DFT results

Compound & Space group & Functional & Remark & Result & experimental value \\
\hline
tetragonal AgCuZnGeTe$_4$ & I-4 & DFT (r2SCAN) & without scattering by electrons & κ$_{lat}$ along the a axis at room temperature from the phonon Boltzmann equation in r2SCAN 3.52 W m⁻¹ K⁻¹; component of the lattice thermal conductivity tensor along b at room temperature (DFT-r2SCAN, BTE) 3.52 W m⁻¹ K⁻¹; lattice thermal conductivity along the c axis at room temperature (BTE, r2SCAN) 2.84 W m⁻¹ K⁻¹; isotope-pure κ$_{ph}$ at room temperature, averaged over directions (BTE, r2SCAN) 3.34 W m⁻¹ K⁻¹; maximum directional lattice thermal conductivity at room temperature from the Boltzmann transport equation with r2SCAN 3.52 W m⁻¹ K⁻¹ & - \\
rhombohedral Zn$_4$TeSe$_3$ & R3m & DFT (r2SCAN) & - & κ$_{lat}$ along the a axis at room temperature from the phonon Boltzmann equation in r2SCAN 12.49 W m⁻¹ K⁻¹; component of the lattice thermal conductivity tensor along b at room temperature (DFT-r2SCAN, BTE) 12.49 W m⁻¹ K⁻¹; lattice thermal conductivity along the c axis at room temperature (BTE, r2SCAN) 9.85 W m⁻¹ K⁻¹; cutoff MFP giving half of the total lattice thermal conductivity at room temperature by the BTE with the r2SCAN meta-GGA 109.0 nm; isotope-pure κ$_{ph}$ at room temperature, averaged over directions (BTE, r2SCAN) 12.14 W m⁻¹ K⁻¹; proportion of the scattering of heat-conducting phonons due to four-phonon processes at room temperature with the r²SCAN meta-GGA 15.6 % & - \\
Ba2ZnWO6 & Fm-3m & DFT (r2SCAN) & - & κ$_{lat}$ along the a axis at room temperature from the phonon Boltzmann equation in r2SCAN 4.56 W m⁻¹ K⁻¹; component of the lattice thermal conductivity tensor along b at room temperature (DFT-r2SCAN, BTE) 4.56 W m⁻¹ K⁻¹; lattice thermal conductivity along the c axis at room temperature (BTE, r2SCAN) 4.56 W m⁻¹ K⁻¹; cutoff MFP giving half of the total lattice thermal conductivity at room temperature by the BTE with the r2SCAN meta-GGA 10.7 nm; isotope-pure κ$_{ph}$ at room temperature, averaged over directions (BTE, r2SCAN) 4.60 W m⁻¹ K⁻¹; Γ$_{4ph}$/Γ$_{total}$ of heat-carrying phonons at room temperature (r2SCAN, BTE) 11.0 % & - \\
K2Zn3O4 & C2/c & DFT (r2SCAN) & - & κ$_{lat}$ along the a axis at room temperature from the phonon Boltzmann equation in r2SCAN 2.14 W m⁻¹ K⁻¹; component of the lattice thermal conductivity tensor along b at room temperature (DFT-r2SCAN, BTE) 2.30 W m⁻¹ K⁻¹; lattice thermal conductivity along the c axis at room temperature (BTE, r2SCAN) 3.52 W m⁻¹ K⁻¹; cutoff MFP giving half of the total lattice thermal conductivity at room temperature by the BTE with the r2SCAN meta-GGA 14.7 nm; isotope-pure κ$_{ph}$ at room temperature, averaged over directions (BTE, r2SCAN) 2.67 W m⁻¹ K⁻¹; Γ$_{4ph}$/Γ$_{total}$ of heat-carrying phonons at room temperature (r2SCAN, BTE) 9.0 % & - \\
rhombohedral Mo$_3$N$_2$ & R-3m & DFT (r2SCAN) & without scattering by electrons; metallic, and in good metals electrons carry most of the heat; the lattice part leaves out scattering by electrons, so may be too high & κ$_{lat}$ along the a axis at room temperature from the phonon Boltzmann equation in r2SCAN 25.82 W m⁻¹ K⁻¹; component of the lattice thermal conductivity tensor along b at room temperature (DFT-r2SCAN, BTE) 25.82 W m⁻¹ K⁻¹; lattice thermal conductivity along the c axis at room temperature (BTE, r2SCAN) 17.41 W m⁻¹ K⁻¹; isotope-pure κ$_{ph}$ at room temperature, averaged over directions (BTE, r2SCAN) 27.86 W m⁻¹ K⁻¹; maximum directional lattice thermal conductivity at room temperature from the Boltzmann transport equation with r2SCAN 25.82 W m⁻¹ K⁻¹ & - \\
rhombohedral CsPd$_2$O$_3$ & R-3m & DFT (r2SCAN) & - & κ$_{lat}$ along the a axis at room temperature from the phonon Boltzmann equation in r2SCAN 8.65 W m⁻¹ K⁻¹; component of the lattice thermal conductivity tensor along b at room temperature (DFT-r2SCAN, BTE) 8.65 W m⁻¹ K⁻¹; lattice thermal conductivity along the c axis at room temperature (BTE, r2SCAN) 1.87 W m⁻¹ K⁻¹; cutoff MFP giving half of the total lattice thermal conductivity at room temperature by the BTE with the r2SCAN meta-GGA 17.8 nm; isotope-pure κ$_{ph}$ at room temperature, averaged over directions (BTE, r2SCAN) 6.94 W m⁻¹ K⁻¹; Γ$_{4ph}$/Γ$_{total}$ of heat-carrying phonons at room temperature (r2SCAN, BTE) 7.1 % & - \\
rhombohedral FeAlO$_3$ & R-3 & DFT (r2SCAN) & without scattering by spins & κ$_{lat}$ along the a axis at room temperature from the phonon Boltzmann equation in r2SCAN 14.55 W m⁻¹ K⁻¹; component of the lattice thermal conductivity tensor along b at room temperature (DFT-r2SCAN, BTE) 14.55 W m⁻¹ K⁻¹; lattice thermal conductivity along the c axis at room temperature (BTE, r2SCAN) 14.29 W m⁻¹ K⁻¹; isotope-pure κ$_{ph}$ at room temperature, averaged over directions (BTE, r2SCAN) 14.51 W m⁻¹ K⁻¹; maximum directional lattice thermal conductivity at room temperature from the Boltzmann transport equation with r2SCAN 14.55 W m⁻¹ K⁻¹ & - \\
monoclinic Al$_2$Si$_2$O$_7$ & C2/c & r2SCAN+rVV10 & - & κ$_{lat}$ along the a axis at room temperature from the phonon Boltzmann equation in r2SCAN 20.13 W m⁻¹ K⁻¹; component of the lattice thermal conductivity tensor along b at room temperature (DFT-r2SCAN, BTE) 19.00 W m⁻¹ K⁻¹; lattice thermal conductivity along the c axis at room temperature (BTE, r2SCAN) 22.75 W m⁻¹ K⁻¹; cutoff MFP giving half of the total lattice thermal conductivity at room temperature by the BTE with the r2SCAN meta-GGA 138.3 nm; isotope-pure κ$_{ph}$ at room temperature, averaged over directions (BTE, r2SCAN) 20.77 W m⁻¹ K⁻¹; Γ$_{4ph}$/Γ$_{total}$ of heat-carrying phonons at room temperature (r2SCAN, BTE) 10.5 % & - \\
monoclinic CuCd$_2$AlSe$_2$S$_2$ & Cm & r2SCAN+rVV10 & - & κ$_{lat}$ along the a axis at room temperature from the phonon Boltzmann equation in r2SCAN 1.42 W m⁻¹ K⁻¹; component of the lattice thermal conductivity tensor along b at room temperature (DFT-r2SCAN, BTE) 3.65 W m⁻¹ K⁻¹; lattice thermal conductivity along the c axis at room temperature (BTE, r2SCAN) 1.19 W m⁻¹ K⁻¹; cutoff MFP giving half of the total lattice thermal conductivity at room temperature by the BTE with the r2SCAN meta-GGA 19.8 nm; isotope-pure κ$_{ph}$ at room temperature, averaged over directions (BTE, r2SCAN) 2.24 W m⁻¹ K⁻¹; Γ$_{4ph}$/Γ$_{total}$ of heat-carrying phonons at room temperature (r2SCAN, BTE) 26.1 % & - \\
corundum-type Mg4Ta2O9 & P-3c1 & DFT (r2SCAN) & - & κ$_{lat}$ along the a axis at room temperature from the phonon Boltzmann equation in r2SCAN 7.55 W m⁻¹ K⁻¹; component of the lattice thermal conductivity tensor along b at room temperature (DFT-r2SCAN, BTE) 7.55 W m⁻¹ K⁻¹; lattice thermal conductivity along the c axis at room temperature (BTE, r2SCAN) 8.50 W m⁻¹ K⁻¹; cutoff MFP giving half of the total lattice thermal conductivity at room temperature by the BTE with the r2SCAN meta-GGA 71.0 nm; isotope-pure κ$_{ph}$ at room temperature, averaged over directions (BTE, r2SCAN) 7.94 W m⁻¹ K⁻¹; Γ$_{4ph}$/Γ$_{total}$ of heat-carrying phonons at room temperature (r2SCAN, BTE) 3.4 % & - \\
tetragonal lithium calcium germanate (Li$_2$CaGeO$_4$) & I-42m & DFT (r2SCAN) & - & κ$_{lat}$ along the a axis at room temperature from the phonon Boltzmann equation in r2SCAN 8.84 W m⁻¹ K⁻¹; component of the lattice thermal conductivity tensor along b at room temperature (DFT-r2SCAN, BTE) 8.84 W m⁻¹ K⁻¹; lattice thermal conductivity along the c axis at room temperature (BTE, r2SCAN) 5.70 W m⁻¹ K⁻¹; cutoff MFP giving half of the total lattice thermal conductivity at room temperature by the BTE with the r2SCAN meta-GGA 22.1 nm; isotope-pure κ$_{ph}$ at room temperature, averaged over directions (BTE, r2SCAN) 7.95 W m⁻¹ K⁻¹; Γ$_{4ph}$/Γ$_{total}$ of heat-carrying phonons at room temperature (r2SCAN, BTE) 12.1 % & - \\
Al2TeS2 & I41md & DFT (r2SCAN) & - & κ$_{lat}$ along the a axis at room temperature from the phonon Boltzmann equation in r2SCAN 5.01 W m⁻¹ K⁻¹; component of the lattice thermal conductivity tensor along b at room temperature (DFT-r2SCAN, BTE) 5.01 W m⁻¹ K⁻¹; lattice thermal conductivity along the c axis at room temperature (BTE, r2SCAN) 5.36 W m⁻¹ K⁻¹; cutoff MFP giving half of the total lattice thermal conductivity at room temperature by the BTE with the r2SCAN meta-GGA 177.1 nm; isotope-pure κ$_{ph}$ at room temperature, averaged over directions (BTE, r2SCAN) 5.21 W m⁻¹ K⁻¹; Γ$_{4ph}$/Γ$_{total}$ of heat-carrying phonons at room temperature (r2SCAN, BTE) 9.8 % & - \\
trigonal AlSiCN & P3m1 & DFT (r2SCAN) & - & κ$_{lat}$ along the a axis at room temperature from the phonon Boltzmann equation in r2SCAN 334.35 W m⁻¹ K⁻¹; component of the lattice thermal conductivity tensor along b at room temperature (DFT-r2SCAN, BTE) 334.35 W m⁻¹ K⁻¹; lattice thermal conductivity along the c axis at room temperature (BTE, r2SCAN) 231.93 W m⁻¹ K⁻¹; cutoff MFP giving half of the total lattice thermal conductivity at room temperature by the BTE with the r2SCAN meta-GGA 461.4 nm; isotope-pure κ$_{ph}$ at room temperature, averaged over directions (BTE, r2SCAN) 308.02 W m⁻¹ K⁻¹; Γ$_{4ph}$/Γ$_{total}$ of heat-carrying phonons at room temperature (r2SCAN, BTE) 1.6 % & - \\
dolomite (calcium magnesium dicarbonate) & - & DFT (r2SCAN) & - & κ$_{lat}$ along the a axis at room temperature from the phonon Boltzmann equation in r2SCAN 7.64 W m⁻¹ K⁻¹; component of the lattice thermal conductivity tensor along b at room temperature (DFT-r2SCAN, BTE) 7.64 W m⁻¹ K⁻¹; lattice thermal conductivity along the c axis at room temperature (BTE, r2SCAN) 6.26 W m⁻¹ K⁻¹; cutoff MFP giving half of the total lattice thermal conductivity at room temperature by the BTE with the r2SCAN meta-GGA 18.0 nm; isotope-pure κ$_{ph}$ at room temperature, averaged over directions (BTE, r2SCAN) 7.22 W m⁻¹ K⁻¹; Γ$_{4ph}$/Γ$_{total}$ of heat-carrying phonons at room temperature (r2SCAN, BTE) 14.5 % & thermal conductivity = 4.7 W/(m K) (dolomite, single crystal, in the basal plane, 298 K), thermal conductivity = 4.3 W/(m K) (dolomite, single crystal, along c, 298 K) \\
orthorhombic NbI$_2$Cl$_2$ & Immm & r2SCAN+rVV10 & - & κ$_{lat}$ along the a axis at room temperature from the phonon Boltzmann equation in r2SCAN 4.14 W m⁻¹ K⁻¹; component of the lattice thermal conductivity tensor along b at room temperature (DFT-r2SCAN, BTE) 0.97 W m⁻¹ K⁻¹; lattice thermal conductivity along the c axis at room temperature (BTE, r2SCAN) 0.84 W m⁻¹ K⁻¹; cutoff MFP giving half of the total lattice thermal conductivity at room temperature by the BTE with the r2SCAN meta-GGA 23.9 nm; isotope-pure κ$_{ph}$ at room temperature, averaged over directions (BTE, r2SCAN) 2.00 W m⁻¹ K⁻¹; Γ$_{4ph}$/Γ$_{total}$ of heat-carrying phonons at room temperature (r2SCAN, BTE) 17.4 % & - \\
monoclinic Mg$_2$Sn$_2$As$_3$P & C2 & DFT (r2SCAN) & - & κ$_{lat}$ along the a axis at room temperature from the phonon Boltzmann equation in r2SCAN 13.41 W m⁻¹ K⁻¹; component of the lattice thermal conductivity tensor along b at room temperature (DFT-r2SCAN, BTE) 12.22 W m⁻¹ K⁻¹; lattice thermal conductivity along the c axis at room temperature (BTE, r2SCAN) 11.97 W m⁻¹ K⁻¹; cutoff MFP giving half of the total lattice thermal conductivity at room temperature by the BTE with the r2SCAN meta-GGA 211.1 nm; isotope-pure κ$_{ph}$ at room temperature, averaged over directions (BTE, r2SCAN) 13.06 W m⁻¹ K⁻¹; Γ$_{4ph}$/Γ$_{total}$ of heat-carrying phonons at room temperature (r2SCAN, BTE) 8.6 % & - \\
tetragonal Cd$_5$OS$_4$ & I-4m2 & r2SCAN+rVV10 & - & κ$_{lat}$ along the a axis at room temperature from the phonon Boltzmann equation in r2SCAN 5.24 W m⁻¹ K⁻¹; component of the lattice thermal conductivity tensor along b at room temperature (DFT-r2SCAN, BTE) 5.24 W m⁻¹ K⁻¹; lattice thermal conductivity along the c axis at room temperature (BTE, r2SCAN) 3.14 W m⁻¹ K⁻¹; cutoff MFP giving half of the total lattice thermal conductivity at room temperature by the BTE with the r2SCAN meta-GGA 44.9 nm; isotope-pure κ$_{ph}$ at room temperature, averaged over directions (BTE, r2SCAN) 4.64 W m⁻¹ K⁻¹; Γ$_{4ph}$/Γ$_{total}$ of heat-carrying phonons at room temperature (r2SCAN, BTE) 30.4 % & - \\
rock-salt manganese(II) selenide & - & DFT (r2SCAN) & without scattering by spins & κ$_{lat}$ along the a axis at room temperature from the phonon Boltzmann equation in r2SCAN 4.70 W m⁻¹ K⁻¹; component of the lattice thermal conductivity tensor along b at room temperature (DFT-r2SCAN, BTE) 4.70 W m⁻¹ K⁻¹; lattice thermal conductivity along the c axis at room temperature (BTE, r2SCAN) 4.70 W m⁻¹ K⁻¹; isotope-pure κ$_{ph}$ at room temperature, averaged over directions (BTE, r2SCAN) 4.73 W m⁻¹ K⁻¹; maximum directional lattice thermal conductivity at room temperature from the Boltzmann transport equation with r2SCAN 4.70 W m⁻¹ K⁻¹ & - \\
trigonal LiLuTeS & P3m1 & DFT (r2SCAN) & - & κ$_{lat}$ along the a axis at room temperature from the phonon Boltzmann equation in r2SCAN 11.73 W m⁻¹ K⁻¹; component of the lattice thermal conductivity tensor along b at room temperature (DFT-r2SCAN, BTE) 11.73 W m⁻¹ K⁻¹; lattice thermal conductivity along the c axis at room temperature (BTE, r2SCAN) 3.59 W m⁻¹ K⁻¹; cutoff MFP giving half of the total lattice thermal conductivity at room temperature by the BTE with the r2SCAN meta-GGA 62.9 nm; isotope-pure κ$_{ph}$ at room temperature, averaged over directions (BTE, r2SCAN) 9.17 W m⁻¹ K⁻¹; Γ$_{4ph}$/Γ$_{total}$ of heat-carrying phonons at room temperature (r2SCAN, BTE) 14.6 % & - \\
hexagonal GaTe & P63/mmc & r2SCAN+rVV10 & - & κ$_{lat}$ along the a axis at room temperature from the phonon Boltzmann equation in r2SCAN 17.96 W m⁻¹ K⁻¹; component of the lattice thermal conductivity tensor along b at room temperature (DFT-r2SCAN, BTE) 17.96 W m⁻¹ K⁻¹; lattice thermal conductivity along the c axis at room temperature (BTE, r2SCAN) 1.80 W m⁻¹ K⁻¹; cutoff MFP giving half of the total lattice thermal conductivity at room temperature by the BTE with the r2SCAN meta-GGA 128.2 nm; isotope-pure κ$_{ph}$ at room temperature, averaged over directions (BTE, r2SCAN) 13.22 W m⁻¹ K⁻¹; Γ$_{4ph}$/Γ$_{total}$ of heat-carrying phonons at room temperature (r2SCAN, BTE) 13.1 % & GaTe (C2/m): thermal conductivity = 8 W/(m K) (single crystal, 300 K, laser flash) \\
hexagonal AgScO$_2$ & P6$_3$/mmc & DFT (r2SCAN) & - & κ$_{lat}$ along the a axis at room temperature from the phonon Boltzmann equation in r2SCAN 20.76 W m⁻¹ K⁻¹; component of the lattice thermal conductivity tensor along b at room temperature (DFT-r2SCAN, BTE) 20.76 W m⁻¹ K⁻¹; lattice thermal conductivity along the c axis at room temperature (BTE, r2SCAN) 33.60 W m⁻¹ K⁻¹; cutoff MFP giving half of the total lattice thermal conductivity at room temperature by the BTE with the r2SCAN meta-GGA 54.3 nm; isotope-pure κ$_{ph}$ at room temperature, averaged over directions (BTE, r2SCAN) 25.17 W m⁻¹ K⁻¹; Γ$_{4ph}$/Γ$_{total}$ of heat-carrying phonons at room temperature (r2SCAN, BTE) 12.8 % & - \\
tetragonal Cu$_2$InGaSe$_4$ & I-4 & DFT (r2SCAN) & - & κ$_{lat}$ along the a axis at room temperature from the phonon Boltzmann equation in r2SCAN 6.41 W m⁻¹ K⁻¹; component of the lattice thermal conductivity tensor along b at room temperature (DFT-r2SCAN, BTE) 6.41 W m⁻¹ K⁻¹; lattice thermal conductivity along the c axis at room temperature (BTE, r2SCAN) 6.57 W m⁻¹ K⁻¹; cutoff MFP giving half of the total lattice thermal conductivity at room temperature by the BTE with the r2SCAN meta-GGA 261.5 nm; isotope-pure κ$_{ph}$ at room temperature, averaged over directions (BTE, r2SCAN) 6.51 W m⁻¹ K⁻¹; Γ$_{4ph}$/Γ$_{total}$ of heat-carrying phonons at room temperature (r2SCAN, BTE) 15.0 % & - \\
Sr2Bi2Te5 & P-3m1 & r2SCAN+rVV10 & - & κ$_{lat}$ along the a axis at room temperature from the phonon Boltzmann equation in r2SCAN 2.14 W m⁻¹ K⁻¹; component of the lattice thermal conductivity tensor along b at room temperature (DFT-r2SCAN, BTE) 2.14 W m⁻¹ K⁻¹; lattice thermal conductivity along the c axis at room temperature (BTE, r2SCAN) 0.79 W m⁻¹ K⁻¹; cutoff MFP giving half of the total lattice thermal conductivity at room temperature by the BTE with the r2SCAN meta-GGA 20.3 nm; isotope-pure κ$_{ph}$ at room temperature, averaged over directions (BTE, r2SCAN) 1.70 W m⁻¹ K⁻¹; Γ$_{4ph}$/Γ$_{total}$ of heat-carrying phonons at room temperature (r2SCAN, BTE) 8.6 % & - \\
Sc4SeS5 & C2/m & r2SCAN+rVV10 & - & κ$_{lat}$ along the a axis at room temperature from the phonon Boltzmann equation in r2SCAN 4.96 W m⁻¹ K⁻¹; component of the lattice thermal conductivity tensor along b at room temperature (DFT-r2SCAN, BTE) 8.92 W m⁻¹ K⁻¹; lattice thermal conductivity along the c axis at room temperature (BTE, r2SCAN) 3.27 W m⁻¹ K⁻¹; cutoff MFP giving half of the total lattice thermal conductivity at room temperature by the BTE with the r2SCAN meta-GGA 27.6 nm; isotope-pure κ$_{ph}$ at room temperature, averaged over directions (BTE, r2SCAN) 5.66 W m⁻¹ K⁻¹; Γ$_{4ph}$/Γ$_{total}$ of heat-carrying phonons at room temperature (r2SCAN, BTE) 6.1 % & - \\